Calculated properties

yttrium oxychloride [Pmmn] was studied in r2SCAN, where its ΔEf equals -3.37 eV atom⁻¹. Experimentally, YOCl (P4/nmm) has a formation enthalpy of -1005 kJ/mol (powder, 298 K, solution calorimetry in 4 N HCl).
VW2CoB3 [Cmcm] was studied in r2SCAN, where its ΔEf equals -0.56 eV atom⁻¹.
Sc5Te4Se4 [C2/m] was studied in r²SCAN+rVV10, where its ΔEf equals -1.61 eV atom⁻¹.
Within r²SCAN+rVV10, AlWO3(OH)3 [P63] is found to have a ΔEf of -2.03 eV atom⁻¹.